Computed values

Crystal	Symmetry	System	Method	Remark	Result	experiment
TiCoPtAl	F-43m	-1.2% uniaxial strain along [001]	PET-OMat-S (machine-learned potential)	-	average volume per atom 14.1 Å^3/atom	-
rhombohedral PbBi₂S₄	R3̄m, rhombohedral	-	r²SCAN	-	hole effective mass (harmonic mean over directions) 0.663 m0	-
Sr3Sb2O8	R-3m	+2% biaxial strain in the (0001) plane	GGA-PBEsol	doubtful	hole effective mass (harmonic mean over directions) 2.799 m0	-
cubic VRuFeIn	F4̄3m, cubic	-	PET-OMat-S (machine-learned potential)	-	enthalpy of formation 0.03 eV atom⁻¹	-
tetragonal Mg₂La₂Sb₂N	I4/mmm, tetragonal	-	HSE	-	average volume per atom 23.9 Å^3/atom	-
orthorhombic WIr	Cmmm, orthorhombic	-	HSE	-	average volume per atom 14.9 Å^3/atom	WIr (Pmma): volume = 14.78 Å³/atom (diffraction)
orthorhombic Zn₂OCl₂	Fddd, orthorhombic	+1.5% strain along the [001] axis, no transverse cell relaxation	r²SCAN0	-	computed bandgap energy 4.95 eV	-
orthorhombic Ca₂GeO₄	Ama2, orthorhombic	-	r²SCAN	-	average volume per atom 13.4 Å^3/atom	Ca2GeO4 (Pnma): volume = 14.46 Å³/atom (295 K, diffraction)